Simulation summary

| Crystal | System | Method | Ionization potential [eV] | experiment |
|---|---|---|---|---|
| 2H epsilon-GaSe | 2D slab, 1 ML | revPBE+D3(BJ) | 5.76 | GaSe (P-6m2): ionisation energy 5.4 eV (ultraviolet photoemission in ultrahigh vacuum) |